Relaxed structures from a DFT study of Co on As's site in As2Te3 (C2/m)

They can include metastable forms and reference structures, such as a clean host or a free molecule. Learned potentials proposed many of the starting structures, and made any amorphous part.

A periodic cell (As39CoTe60, charge -1, atomic moments summing to 1 μB), relaxed in r2SCAN+rVV10:
100
Lattice="-14.6132 0 -0.0479 -6.4507 10.0542 -9.9761 -6.4507 -10.0542 -9.9761" pbc="T T T"
Te -14.837 -0.006 -19.64
As -17.368 0.01 -18.582
Te -12.678 -2.017 -17.105
Te -19.986 0.004 -17.101
Te -12.64 2.008 -17.027
Te -23.755 -0.021 -16.672
Te -16.456 -2.031 -16.65
Te -16.449 1.999 -16.637
As -11.619 -4.028 -15.617
As -18.894 -2.031 -15.634
As -11.557 -0.016 -15.551
As -18.885 2.028 -15.615
As -11.502 3.968 -15.477
As -22.381 -2.044 -14.46
As -22.456 2.039 -14.531
As -15.144 -4.048 -14.397
As -15.133 -0.016 -14.37
As -15.132 4.021 -14.407
Te -17.569 -4.024 -13.363
Te -10.253 1.965 -13.417
Te -17.556 4.025 -13.37
Te -10.274 6.063 -13.385
Te -10.244 -6.015 -13.344
Te -17.576 -0.004 -13.343
Te -10.115 -1.856 -13.206
Te -21.367 4.006 -12.968
Te -14.044 -6.038 -12.881
Te -21.312 -4.034 -12.909
Te -14.047 -2.016 -12.877
Te -14.046 1.983 -12.878
Te -14.037 6.02 -12.897
Te -21.664 0.015 -12.784
Co -9.295 -0.044 -11.525
As -9.348 -8.02 -11.418
As -16.656 -6.037 -11.412
As -9.268 -4 -11.36
As -16.647 -2.034 -11.42
As -16.65 1.993 -11.432
As -9.348 3.994 -11.441
As -16.645 6.021 -11.433
As -9.344 8.034 -11.406
Te -11.637 -0.015 -10.442
Te -11.884 3.994 -10.356
Te -19.185 6.026 -10.364
Te -11.876 -8.025 -10.322
Te -19.199 -6.04 -10.342
Te -11.834 -3.999 -10.335
Te -19.202 -1.996 -10.349
Te -19.196 2.032 -10.346
Te -11.878 8.031 -10.328
Te -8.485 1.821 -9.917
Te -15.689 -8.048 -9.693
Te -8.344 -6.039 -9.663
Te -15.689 -4.025 -9.692
Te -8.378 -1.939 -9.749
Te -15.672 -0.005 -9.697
Te -15.678 4.018 -9.701
Te -8.372 5.974 -9.709
Te -15.687 8.037 -9.696
As -10.917 1.969 -8.661
As -18.231 -8.044 -8.601
As -10.882 -5.999 -8.599
As -18.268 -4.003 -8.608
As -10.859 -1.975 -8.626
As -18.214 0.001 -8.613
As -18.216 4.007 -8.63
As -10.905 6.007 -8.607
As -18.236 8.038 -8.621
Te -13.498 -6.013 -7.158
Te -13.522 -2 -7.166
Te -13.539 2 -7.151
Te -13.514 6.011 -7.163
Te -6.22 -4.021 -7.107
Te -6.227 0.027 -7.134
Te -6.231 4.007 -7.134
Te -17.28 -6.032 -6.675
Te -17.329 -2.001 -6.696
Te -9.974 0.002 -6.673
Te -17.304 2.012 -6.683
Te -9.963 4.014 -6.665
Te -9.969 -4.021 -6.643
Te -17.325 6.047 -6.637
As -12.427 -3.993 -5.658
As -12.428 0.003 -5.673
As -12.412 3.994 -5.665
As -5.166 -2.022 -5.632
As -5.134 2.017 -5.616
As -15.988 -4.012 -4.453
As -8.672 -2.013 -4.414
As -15.97 -0.004 -4.418
As -8.672 2.005 -4.405
As -15.964 4.009 -4.418
Te -11.104 -2.011 -3.392
Te -3.796 0.004 -3.363
Te -11.111 2.005 -3.395
Te -14.896 -2.018 -2.924
Te -7.59 -0.005 -2.897
Te -14.889 2.003 -2.912
As -10.194 -0.014 -1.451
Te -12.737 -0.003 -0.363

A periodic cell (As19CoTe30, charge -1, atomic moments summing to 1 μB), relaxed in r2SCAN+rVV10:
50
Lattice="-0.8559 0 9.9521 7.3066 -10.0542 0.0239 7.3066 10.0542 0.0239" pbc="T T T"
Te 5.25 -1.829 0.091
Te 5.413 1.959 0.27
Te 5.349 -5.993 0.354
Te 5.434 6.073 0.397
Te 12.7 0.026 0.481
As 2.811 -1.951 1.328
As 10.19 -3.929 1.386
As 10.155 0.022 1.394
As 2.946 2.065 1.406
As 10.115 4.003 1.445
Te 7.287 0.018 2.482
Te 7.391 -4.023 2.607
Te 7.386 4.084 2.703
Te 7.502 -8.011 2.781
Te 7.48 8.068 2.891
Te 3.732 -4.062 3.345
Te 3.712 0.012 3.346
Te 10.776 1.979 3.399
Te 3.692 4.079 3.408
Te 10.761 -1.982 3.472
As 8.229 -1.954 4.077
As 8.233 1.987 4.083
As 8.504 -6.014 4.236
As 1.241 0.052 4.256
As 8.613 6.145 4.365
As 5.054 -2.101 5.521
As 5.152 2.066 5.596
As 5.38 -6.086 5.808
As 12.897 0.025 5.935
As 5.514 6.075 5.856
Te 2.623 -2.022 6.527
Te 10.312 -3.974 6.582
Te 10.382 -0.004 6.551
Te 10.172 3.915 6.574
Te 2.766 1.898 6.758
Te 6.233 -3.947 7.136
Te 5.728 -0.013 7.206
Te 6.343 3.927 7.199
Te 6.407 -7.975 7.451
Te 6.478 8.057 7.473
Co 3.542 0.047 8.42
As 3.519 -4.059 8.519
As 10.979 -1.979 8.584
As 10.914 2.013 8.592
As 3.658 4.077 8.581
Te 8.434 -2.016 9.511
Te 8.381 1.968 9.539
Te 8.425 -5.991 9.608
Te 1.254 0.05 9.57
Te 8.319 6.017 9.621

A periodic cell (As39CoTe60, charge -1, atomic moments summing to 1 μB), relaxed in r2SCAN+rVV10:
100
Lattice="-14.6132 0 -0.0479 -6.4507 10.0542 -9.9761 -6.4507 -10.0542 -9.9761" pbc="T T T"
Te -14.847 0.007 -19.625
As -17.373 0.002 -18.559
Te -19.986 -0.003 -17.071
Te -12.682 2.014 -17.077
Te -12.644 -2.009 -17.011
Te -23.761 0.01 -16.66
Te -16.447 -2.006 -16.616
Te -16.455 2.007 -16.624
As -18.88 -2.016 -15.589
As -18.891 2.03 -15.598
As -11.635 4.032 -15.593
As -11.505 -3.959 -15.455
As -11.555 0.009 -15.525
As -22.457 -2.054 -14.504
As -15.119 -4.051 -14.378
As -22.392 2.02 -14.442
As -15.132 4.011 -14.368
As -15.107 -0.016 -14.323
Te -10.29 -6.065 -13.362
Te -10.251 -1.972 -13.403
Te -17.545 -4.026 -13.338
Te -17.556 -0.003 -13.316
Te -17.56 4.007 -13.337
Te -10.252 6.013 -13.317
Te -10.133 1.856 -13.192
Te -14.041 -6.048 -12.861
Te -21.384 -4.027 -12.943
Te -21.318 4.008 -12.897
Te -14.044 6.007 -12.86
Te -14.028 -2.018 -12.831
Te -21.679 -0.018 -12.759
Te -14.035 1.993 -12.832
Co -9.305 0.036 -11.498
As -9.359 -8.063 -11.393
As -16.648 -6.054 -11.406
As -9.345 -4.013 -11.407
As -16.637 -2.025 -11.402
As -16.635 2.001 -11.386
As -16.652 5.998 -11.387
As -9.357 7.988 -11.394
As -9.279 3.982 -11.334
Te -11.636 0.01 -10.399
Te -11.891 -8.039 -10.3
Te -19.192 -6.038 -10.35
Te -11.89 -3.997 -10.314
Te -19.186 -2.033 -10.336
Te -19.194 1.987 -10.33
Te -11.839 3.988 -10.304
Te -19.198 6.027 -10.325
Te -11.884 8.007 -10.293
Te -8.48 -1.834 -9.887
Te -15.692 -8.052 -9.669
Te -8.383 -5.982 -9.685
Te -15.682 -4.036 -9.664
Te -15.661 -0.004 -9.656
Te -8.387 1.928 -9.732
Te -15.687 4.018 -9.657
Te -15.689 8.037 -9.668
Te -8.349 6.03 -9.645
As -18.249 -8.034 -8.602
As -10.91 -6.004 -8.575
As -18.223 -3.999 -8.612
As -10.913 -1.97 -8.627
As -18.211 0.008 -8.595
As -10.86 1.994 -8.601
As -18.273 4.016 -8.584
As -10.885 6.019 -8.558
As -18.24 8.055 -8.581
Te -13.511 -6.014 -7.116
Te -6.245 -4.002 -7.132
Te -13.531 -1.998 -7.107
Te -6.237 -0.007 -7.133
Te -13.506 2.009 -7.109
Te -6.22 4.031 -7.08
Te -13.488 6.018 -7.118
Te -17.326 -2.028 -6.655
Te -17.331 1.995 -6.677
Te -17.287 6.02 -6.651
Te -17.345 -6.051 -6.624
Te -9.966 -4.031 -6.627
Te -9.965 -0.012 -6.641
Te -9.949 4.016 -6.617
As -12.412 -3.99 -5.623
As -5.165 -1.998 -5.618
As -12.415 0.003 -5.628
As -5.169 2.037 -5.611
As -12.398 4.005 -5.611
As -15.973 -4.04 -4.405
As -8.681 -2.035 -4.387
As -15.985 -0.027 -4.401
As -8.672 1.985 -4.397
As -16.007 3.988 -4.435
Te -11.117 -2.02 -3.363
Te -11.107 2.002 -3.37
Te -3.808 -0.012 -3.339
Te -14.897 -2.028 -2.902
Te -7.6 -0.021 -2.873
Te -14.915 1.99 -2.907
As -10.192 -0.022 -1.421
Te -12.746 -0.013 -0.351

A periodic cell (As19CoTe30), relaxed in HSE06:
50
Lattice="-0.8559 0 9.9521 7.3066 -10.0542 0.0239 7.3066 10.0542 0.0239" pbc="T T T"
Te 5.308 -1.828 0.171
Te 5.317 1.83 0.182
Te 5.407 -6.008 0.358
Te 12.703 0.001 0.397
Te 5.409 6.005 0.352
As 10.226 -4.005 1.406
As 2.902 -1.976 1.401
As 2.904 1.975 1.397
As 10.223 4.008 1.406
As 10.242 0.001 1.47
Te 7.486 -4.042 2.727
Te 7.482 -0.001 2.733
Te 7.483 4.039 2.727
Te 7.515 -8.03 2.771
Te 7.513 8.03 2.77
Te 3.72 -4.022 3.427
Te 3.662 -0.003 3.41
Te 3.725 4.015 3.431
Te 10.943 -2.018 3.453
Te 10.94 2.017 3.453
As 8.459 -2.031 4.196
As 1.189 -0.002 4.195
As 8.455 2.027 4.196
As 8.56 -6.064 4.254
As 8.556 6.061 4.251
As 5.163 -2.083 5.637
As 5.16 2.076 5.641
As 5.228 -6.031 5.772
As 12.567 0.001 5.809
As 5.224 6.034 5.768
Te 10.087 -4.014 6.668
Te 10.143 0.001 6.701
Te 10.09 4.013 6.668
Te 2.813 -1.855 6.764
Te 2.804 1.854 6.753
Te 6.245 -3.992 7.192
Te 6.244 3.993 7.184
Te 6.245 -8.031 7.254
Te 5.843 -0.006 7.257
Te 6.246 8.032 7.251
Co 3.603 0.008 8.43
As 3.599 -4.021 8.576
As 10.913 -2.006 8.6
As 10.913 2.009 8.602
As 3.599 4.015 8.573
Te 1.317 -0.005 9.59
Te 8.411 -6.039 9.66
Te 8.431 -2.008 9.678
Te 8.431 2.004 9.679
Te 8.412 6.038 9.659

A periodic cell (As19CoTe30, charge -1, net moment 1 μB), relaxed in HSE06:
50
Lattice="-0.8559 0 9.9521 7.3066 -10.0542 0.0239 7.3066 10.0542 0.0239" pbc="T T T"
Te 5.29 1.869 0.115
Te 5.344 5.995 0.327
Te 5.423 -6.073 0.412
Te 5.467 -2.014 0.35
Te 12.679 -0.013 0.457
As 10.15 -4.008 1.437
As 3.008 -2.051 1.436
As 10.187 -0.006 1.438
As 2.887 1.938 1.351
As 10.213 3.972 1.408
Te 7.384 -0.024 2.612
Te 7.438 4.055 2.652
Te 7.484 -4.096 2.768
Te 7.565 8.033 2.786
Te 7.576 -8.058 2.917
Te 3.699 -4.085 3.441
Te 10.87 -1.971 3.386
Te 3.767 -0.028 3.393
Te 3.796 4.084 3.399
Te 10.819 1.991 3.47
As 8.375 -2.026 4.139
As 8.317 1.996 4.107
As 8.53 6.026 4.239
As 1.308 -0.043 4.26
As 8.692 -6.127 4.4
As 5.02 2.091 5.528
As 5.18 -2.06 5.669
As 5.195 6.059 5.751
As 5.401 -6.035 5.859
As 12.722 -0.001 5.899
Te 2.614 2.046 6.512
Te 10.05 -3.924 6.635
Te 10.253 0.023 6.643
Te 10.246 4.004 6.654
Te 2.821 -1.917 6.792
Te 6.158 3.985 7.103
Te 6.326 -3.953 7.248
Te 5.789 0.036 7.212
Te 6.279 7.989 7.329
Te 6.373 -8.047 7.384
Co 3.605 -0.057 8.476
As 3.693 -4.037 8.643
As 10.881 -1.997 8.601
As 10.935 2.012 8.615
As 3.537 4.036 8.55
Te 8.388 -1.988 9.63
Te 1.309 -0.043 9.632
Te 8.433 2.042 9.585
Te 8.364 -6.059 9.678
Te 8.475 6.04 9.655

A periodic cell (As19CoTe30, charge -2, net moment 2 μB), relaxed in HSE06:
50
Lattice="-0.8559 0 9.9521 7.3066 -10.0542 0.0239 7.3066 10.0542 0.0239" pbc="T T T"
Te 5.364 1.996 0.228
Te 5.346 -2.008 0.25
Te 5.378 -6.072 0.404
Te 5.395 6.068 0.39
Te 12.654 -0.003 0.496
As 2.889 -1.991 1.39
As 10.119 -0.015 1.376
As 2.909 2 1.353
As 10.07 -3.982 1.5
As 10.011 3.957 1.541
Te 7.33 -0.036 2.483
Te 7.512 -4.087 2.693
Te 7.484 4.03 2.695
Te 7.619 -8.011 2.944
Te 7.619 8.05 2.98
Te 3.824 0.011 3.295
Te 3.802 4.096 3.345
Te 3.78 -4.104 3.368
Te 10.773 -1.955 3.402
Te 10.733 1.929 3.42
As 8.255 -1.994 4.069
As 8.21 1.935 4.072
As 1.395 0.04 4.296
As 8.807 -6.23 4.54
As 8.821 6.301 4.602
As 5.083 -2.089 5.508
As 5.07 2.084 5.527
As 5.318 -6.063 5.803
As 5.346 6.066 5.803
As 12.826 0.007 5.923
Te 2.632 -2.043 6.443
Te 2.613 2.083 6.433
Te 10.193 -3.917 6.604
Te 10.342 0 6.574
Te 10.169 3.911 6.622
Te 6.237 -3.939 7.103
Te 5.653 -0.009 7.142
Te 6.248 3.938 7.111
Te 6.388 -7.994 7.381
Te 6.401 8.008 7.38
As 10.901 -1.984 8.612
Co 3.617 0.001 8.631
As 10.895 2.01 8.638
As 3.62 -4.151 8.734
As 3.657 4.144 8.702
Te 8.387 -2.015 9.54
Te 8.376 1.998 9.553
Te 8.415 -6.01 9.654
Te 1.19 -0.008 9.657
Te 8.384 6.009 9.686

A periodic cell (As19CoTe30, charge -2), relaxed in HSE06 with forces of up to 0.11 eV/Å left:
50
Lattice="-0.8559 0 9.9521 7.3066 -10.0542 0.0239 7.3066 10.0542 0.0239" pbc="T T T"
Te 5.376 -1.832 0.019
Te 5.364 1.852 0.094
Te 5.385 -6.127 0.344
Te 12.658 0.009 0.332
Te 5.384 5.989 0.314
As 2.927 1.973 1.278
As 10.208 4.042 1.323
As 3.02 -1.981 1.408
As 10.31 -3.819 1.569
As 10.267 -0.117 1.671
Te 7.748 8.069 2.841
Te 7.484 -4.089 2.941
Te 7.506 0.01 2.894
Te 7.534 4.05 2.89
Te 7.663 -8.071 2.955
Te 3.971 -0.032 3.328
Te 3.895 -4.051 3.371
Te 11.096 -2.029 3.359
Te 11.017 1.95 3.49
Te 3.865 3.996 3.516
As 1.536 -0.028 4.278
As 8.568 2.068 4.338
As 8.781 6.088 4.335
As 8.706 -6.088 4.438
As 7.875 -2.019 4.564
As 5.452 -2.037 5.428
As 5.12 2.151 5.509
As 5.035 -6.05 5.65
As 12.187 0.025 5.733
As 4.982 6.023 5.694
Te 9.914 4.029 6.617
Te 9.869 -4.041 6.709
Te 2.795 1.835 6.662
Te 9.803 -0.042 6.798
Te 2.571 -1.85 6.901
Te 6.062 -8.077 7.116
Te 6.18 -4.061 7.059
Te 5.897 -0.019 7.144
Te 6.15 4.065 7.092
Te 6.028 8.074 7.131
As 3.513 -3.845 8.395
Co 3.644 0.013 8.358
As 10.83 -1.954 8.59
As 3.517 4.061 8.588
As 10.812 2.004 8.684
Te 8.364 -6.166 9.642
Te 1.406 -0.028 9.57
Te 8.347 2.048 9.728
Te 8.424 6.048 9.695
Te 8.377 -2.056 9.8

A periodic cell (As19CoTe30, charge -1, net moment 3 μB), relaxed in HSE06:
50
Lattice="-0.8559 0 9.9521 7.3066 -10.0542 0.0239 7.3066 10.0542 0.0239" pbc="T T T"
Te 5.404 -1.978 0.258
Te 5.408 1.981 0.261
Te 5.377 -6.055 0.354
Te 12.646 0 0.435
Te 5.377 6.054 0.355
As 10.193 -4.02 1.435
As 2.942 -1.975 1.38
As 10.156 -0.002 1.421
As 2.946 1.979 1.38
As 10.194 4.017 1.439
Te 7.393 0.001 2.644
Te 7.472 -4.095 2.727
Te 7.476 4.093 2.735
Te 7.575 -8.043 2.855
Te 7.578 8.04 2.861
Te 3.75 -4.079 3.406
Te 10.858 -1.987 3.413
Te 3.76 0 3.385
Te 10.863 1.981 3.409
Te 3.744 4.076 3.401
As 8.372 -2.019 4.136
As 8.377 2.015 4.14
As 8.609 -6.056 4.307
As 1.311 0 4.264
As 8.616 6.055 4.315
As 5.15 -2.062 5.64
As 5.155 2.06 5.643
As 5.246 -6.048 5.783
As 12.617 -0.001 5.85
As 5.258 6.049 5.787
Te 10.116 -3.977 6.647
Te 2.745 -1.995 6.638
Te 10.159 -0.002 6.644
Te 2.749 1.995 6.64
Te 10.106 3.973 6.649
Te 6.249 -3.997 7.179
Te 5.993 -0.001 7.159
Te 6.253 3.995 7.184
Te 6.269 -8.04 7.301
Te 6.276 8.04 7.305
Co 3.603 0.002 8.48
As 3.608 -4.037 8.596
As 10.868 -1.999 8.608
As 10.865 1.997 8.603
As 3.609 4.036 8.591
Te 8.377 -2.024 9.624
Te 8.376 2.019 9.628
Te 8.418 -6.057 9.657
Te 1.18 -0.002 9.682
Te 8.416 6.054 9.661

A periodic cell (As19CoTe30), relaxed in DD-RSH-CAM:
50
Lattice="-0.8559 0 9.9521 7.3066 -10.0542 0.0239 7.3066 10.0542 0.0239" pbc="T T T"
Te 5.373 -1.854 0.164
Te 5.375 1.855 0.163
Te 5.434 -6.014 0.357
Te 12.729 0 0.418
Te 5.437 6.012 0.352
As 10.22 -3.979 1.402
As 2.928 -1.988 1.395
As 2.931 1.987 1.395
As 10.217 3.98 1.404
As 10.237 0 1.464
Te 7.5 -4.046 2.742
Te 7.478 -0.002 2.725
Te 7.495 4.042 2.739
Te 7.586 -8.034 2.836
Te 7.584 8.033 2.833
Te 3.757 -0.003 3.419
Te 3.78 -4.034 3.451
Te 10.953 -2.011 3.463
Te 10.95 2.01 3.464
Te 3.786 4.028 3.454
As 8.457 -2.027 4.212
As 8.453 2.023 4.21
As 8.614 -6.051 4.316
As 1.281 -0.003 4.28
As 8.608 6.046 4.312
As 5.044 -2.065 5.574
As 5.04 2.065 5.569
As 5.175 -6.036 5.72
As 5.171 6.038 5.716
As 12.583 0.002 5.79
Te 10.039 -3.996 6.685
Te 2.686 -1.915 6.739
Te 10.149 0.001 6.689
Te 2.681 1.912 6.734
Te 10.044 3.996 6.687
Te 6.185 -3.988 7.122
Te 6.181 3.989 7.114
Te 6.236 -8.018 7.25
Te 5.816 -0.001 7.179
Te 6.235 8.019 7.246
Co 3.564 0.001 8.419
As 3.617 -4.036 8.577
As 10.947 -1.993 8.596
As 10.946 1.995 8.598
As 3.616 4.035 8.573
Te 1.256 -0.002 9.635
Te 8.415 -6.041 9.688
Te 8.43 -2.006 9.67
Te 8.429 2.001 9.67
Te 8.413 6.037 9.685

A periodic cell (As19CoTe30, net moment 2 μB), relaxed in DD-RSH-CAM:
50
Lattice="-0.8559 0 9.9521 7.3066 -10.0542 0.0239 7.3066 10.0542 0.0239" pbc="T T T"
Te 5.447 -1.995 0.298
Te 5.435 2.025 0.299
Te 5.406 6.056 0.335
Te 5.418 -6.054 0.357
Te 12.714 -0.001 0.445
As 10.187 -3.983 1.418
As 2.931 -2.002 1.396
As 10.189 0.001 1.414
As 2.92 1.998 1.391
As 10.192 3.979 1.413
Te 7.439 -0.007 2.68
Te 7.514 -4.058 2.759
Te 7.505 4.047 2.752
Te 7.598 -8.028 2.894
Te 7.61 8.02 2.872
Te 3.773 -4.08 3.425
Te 10.928 -1.981 3.435
Te 3.786 -0.008 3.394
Te 10.921 1.979 3.442
Te 3.78 4.061 3.419
As 8.429 -2.007 4.198
As 8.419 2.002 4.197
As 1.323 -0.003 4.314
As 8.633 6.038 4.349
As 8.642 -6.044 4.359
As 5.052 -2.042 5.573
As 5.038 2.042 5.563
As 5.194 -6.034 5.721
As 5.171 6.037 5.705
As 12.606 0.004 5.787
Te 2.645 -2.036 6.635
Te 10.144 0.012 6.63
Te 2.633 2.02 6.626
Te 10.049 -3.96 6.679
Te 10.074 3.974 6.693
Te 6.197 -3.98 7.123
Te 5.979 0.002 7.1
Te 6.172 3.991 7.113
Te 6.252 8.024 7.238
Te 6.261 -8.026 7.252
Co 3.569 0 8.487
As 3.658 -4.046 8.608
As 10.932 -1.982 8.59
As 10.942 1.986 8.592
As 3.626 4.053 8.588
Te 8.397 -2.013 9.634
Te 8.402 2.005 9.625
Te 8.407 -6.042 9.68
Te 1.09 -0.009 9.729
Te 8.427 6.029 9.67

A periodic cell (As19CoTe30, charge -1, net moment 1 μB), relaxed in DD-RSH-CAM:
50
Lattice="-0.8559 0 9.9521 7.3066 -10.0542 0.0239 7.3066 10.0542 0.0239" pbc="T T T"
Te 5.392 1.969 0.208
Te 5.467 -2.017 0.309
Te 5.421 -6.072 0.404
Te 5.376 6.046 0.352
Te 12.689 -0.014 0.481
As 10.129 -3.957 1.436
As 2.976 -2.05 1.409
As 10.164 0.019 1.429
As 2.921 1.958 1.368
As 10.185 3.981 1.423
Te 7.36 -0.011 2.576
Te 7.443 4.082 2.655
Te 7.486 -4.092 2.755
Te 7.625 -8.058 2.944
Te 7.6 8.031 2.866
Te 3.74 -4.111 3.409
Te 10.839 -1.962 3.42
Te 3.826 -0.038 3.395
Te 3.808 4.082 3.44
Te 10.801 1.986 3.458
As 8.334 -2.002 4.147
As 8.281 2.004 4.106
As 1.372 -0.028 4.339
As 8.582 6.027 4.306
As 8.684 -6.095 4.42
As 4.997 2.065 5.513
As 5.098 -2.055 5.615
As 5.179 6.032 5.712
As 5.419 -6.062 5.842
As 12.763 -0.002 5.898
Te 2.593 2.035 6.55
Te 2.685 -2.054 6.64
Te 10.271 0.022 6.61
Te 10.246 3.959 6.638
Te 10.043 -3.937 6.65
Te 5.885 0.008 7.129
Te 6.162 3.979 7.084
Te 6.295 -3.953 7.214
Te 6.294 7.97 7.32
Te 6.389 -8.054 7.418
Co 3.564 -0.047 8.466
As 3.679 -4.07 8.61
As 10.912 -1.973 8.596
As 10.945 1.993 8.609
As 3.596 4.075 8.604
Te 8.379 -1.994 9.616
Te 8.411 2.019 9.568
Te 8.444 6.025 9.642
Te 8.381 -6.049 9.692
Te 1.182 -0.031 9.693

A periodic cell (As19CoTe30, charge -1, net moment 3 μB), relaxed in DD-RSH-CAM:
50
Lattice="-0.8559 0 9.9521 7.3066 -10.0542 0.0239 7.3066 10.0542 0.0239" pbc="T T T"
Te 5.453 -2.025 0.308
Te 5.405 2.005 0.251
Te 5.413 -6.084 0.396
Te 5.378 6.065 0.354
Te 12.684 -0.008 0.49
As 10.139 -3.948 1.435
As 2.957 -2.058 1.415
As 10.157 0.022 1.429
As 2.915 1.973 1.373
As 10.182 3.979 1.422
Te 7.357 -0.009 2.572
Te 7.451 4.091 2.664
Te 7.494 -4.105 2.755
Te 7.634 -8.054 2.943
Te 7.606 8.025 2.874
Te 3.734 -4.118 3.404
Te 10.836 -1.961 3.419
Te 3.832 -0.034 3.392
Te 3.813 4.088 3.438
Te 10.802 1.982 3.451
As 8.329 -2 4.14
As 8.281 2.003 4.105
As 1.383 -0.025 4.341
As 8.586 6.024 4.324
As 8.69 -6.093 4.421
As 5.007 2.069 5.503
As 5.098 -2.057 5.592
As 5.181 6.029 5.712
As 5.413 -6.064 5.836
As 12.769 -0.003 5.904
Te 2.677 -2.087 6.603
Te 10.27 0.014 6.603
Te 2.6 2.033 6.556
Te 10.242 3.946 6.637
Te 10.053 -3.938 6.66
Te 5.946 0.012 7.066
Te 6.164 3.977 7.083
Te 6.285 -3.954 7.205
Te 6.302 7.969 7.321
Te 6.387 -8.046 7.418
Co 3.558 -0.039 8.477
As 3.674 -4.088 8.607
As 10.917 -1.97 8.592
As 10.941 1.983 8.608
As 3.609 4.087 8.616
Te 8.38 -1.996 9.613
Te 8.405 2.015 9.568
Te 8.438 6.023 9.642
Te 8.387 -6.044 9.692
Te 1.102 -0.024 9.752

A periodic cell (As19CoTe30, charge -2, net moment 2 μB), relaxed in DD-RSH-CAM:
50
Lattice="-0.8559 0 9.9521 7.3066 -10.0542 0.0239 7.3066 10.0542 0.0239" pbc="T T T"
Te 5.382 -1.989 0.245
Te 5.394 1.988 0.25
Te 5.374 -6.072 0.384
Te 5.388 6.062 0.377
Te 12.656 0.003 0.479
As 2.893 -1.965 1.373
As 10.119 -0.011 1.393
As 2.905 1.985 1.365
As 10.124 -4.003 1.461
As 10.085 3.98 1.492
Te 7.336 -0.005 2.551
Te 7.49 -4.114 2.721
Te 7.495 4.098 2.754
Te 7.633 -8.031 2.986
Te 7.646 8.049 3.008
Te 3.82 -4.105 3.405
Te 10.792 -1.967 3.4
Te 3.868 0.013 3.353
Te 10.793 1.95 3.403
Te 3.812 4.106 3.377
As 8.277 -2.01 4.107
As 8.282 1.993 4.126
As 1.444 0.016 4.404
As 8.735 -6.115 4.464
As 8.766 6.166 4.525
As 5.056 -2.056 5.496
As 5.06 2.039 5.509
As 5.238 -6.033 5.754
As 5.32 6.037 5.786
As 12.792 -0.001 5.913
Te 2.624 -2.05 6.495
Te 2.629 2.067 6.508
Te 10.157 -3.932 6.612
Te 10.288 -0.008 6.565
Te 10.089 3.926 6.629
Te 6.21 -3.961 7.101
Te 5.836 -0.008 7.069
Te 6.239 3.934 7.126
Te 6.332 -7.985 7.362
Te 6.371 8.003 7.386
Co 3.597 0.013 8.517
As 10.895 -1.995 8.595
As 10.876 1.986 8.601
As 3.658 4.067 8.646
As 3.644 -4.088 8.684
Te 8.408 -6.05 9.645
Te 8.366 -2.024 9.551
Te 8.346 2.014 9.576
Te 1.124 0 9.689
Te 8.393 6.046 9.678

A periodic cell (As19CoTe30, charge -2, net moment 2 μB), relaxed in DD-RSH-CAM:
50
Lattice="-0.8559 0 9.9521 7.3066 -10.0542 0.0239 7.3066 10.0542 0.0239" pbc="T T T"
Te 5.4 -2.003 0.276
Te 5.412 2.005 0.288
Te 5.365 -6.061 0.379
Te 5.374 6.064 0.387
Te 12.668 0.002 0.507
As 10.132 -3.998 1.415
As 2.914 -1.991 1.395
As 10.122 -0.002 1.426
As 2.926 2.003 1.405
As 10.13 3.996 1.421
Te 7.327 -0.001 2.544
Te 7.421 -4.117 2.672
Te 7.427 4.118 2.69
Te 7.583 -8.042 2.886
Te 7.585 8.034 2.899
Te 3.736 -4.112 3.371
Te 10.776 -1.983 3.438
Te 3.787 0 3.363
Te 10.779 1.974 3.432
Te 3.719 4.11 3.37
As 8.26 -2.006 4.08
As 8.265 2.002 4.086
As 8.571 -6.015 4.291
As 1.352 0.001 4.317
As 8.591 6.016 4.307
As 5.114 -2.079 5.634
As 5.137 2.072 5.649
As 5.379 -6.074 5.851
As 12.791 -0.002 5.937
As 5.41 6.073 5.864
Te 10.226 -3.943 6.615
Te 2.67 -2.053 6.58
Te 10.281 -0.005 6.577
Te 2.689 2.052 6.587
Te 10.199 3.934 6.618
Te 6.005 -0.007 7.09
Te 6.271 -3.948 7.199
Te 6.292 3.945 7.215
Te 6.375 -8.026 7.406
Te 6.388 8.036 7.416
Co 3.547 0.005 8.467
As 3.613 -4.082 8.596
As 10.917 -1.975 8.615
As 10.91 1.973 8.615
As 3.632 4.083 8.601
Te 8.394 -6.023 9.628
Te 8.373 -2.003 9.561
Te 8.369 1.995 9.571
Te 8.38 6.021 9.634
Te 1.075 0.001 9.724

A periodic cell (As19CoTe30, charge -2), relaxed in DD-RSH-CAM:
50
Lattice="-0.8559 0 9.9521 7.3066 -10.0542 0.0239 7.3066 10.0542 0.0239" pbc="T T T"
Te 5.416 -1.862 0.035
Te 5.41 1.882 0.091
Te 5.419 -6.116 0.31
Te 12.68 -0.002 0.333
Te 5.382 6.004 0.321
As 2.952 1.978 1.302
As 10.231 4.019 1.33
As 3.021 -2.005 1.401
As 10.267 -3.822 1.561
As 10.239 -0.115 1.628
Te 7.456 -4.091 2.889
Te 7.514 0.035 2.87
Te 7.574 4.063 2.938
Te 7.812 8.074 2.927
Te 7.736 -8.12 3.004
Te 4.106 -0.021 3.329
Te 3.964 -4.052 3.4
Te 11.063 -2.025 3.368
Te 11.077 1.956 3.466
Te 3.881 4.017 3.508
As 8.712 -6.069 4.438
As 1.668 -0.047 4.361
As 8.627 2.08 4.373
As 8.842 6.08 4.415
As 7.778 -2.028 4.522
As 5.325 -2.005 5.362
As 5.056 2.129 5.498
As 4.99 -6.056 5.607
As 12.193 0.023 5.708
As 4.931 6.022 5.662
Te 9.862 4.008 6.625
Te 9.823 -4.028 6.729
Te 2.714 1.895 6.657
Te 9.802 -0.04 6.787
Te 2.493 -1.871 6.88
Te 6.119 -4.052 7.012
Te 6.054 -8.079 7.103
Te 5.9 -0.017 7.114
Te 6.115 4.075 7.076
Te 6.011 8.056 7.125
As 3.545 -3.864 8.391
Co 3.617 0.01 8.363
As 10.847 -1.963 8.582
As 3.53 4.085 8.585
As 10.839 1.968 8.663
Te 1.348 -0.037 9.606
Te 8.354 -6.167 9.684
Te 8.35 2.042 9.723
Te 8.426 6.049 9.731
Te 8.346 -2.034 9.784
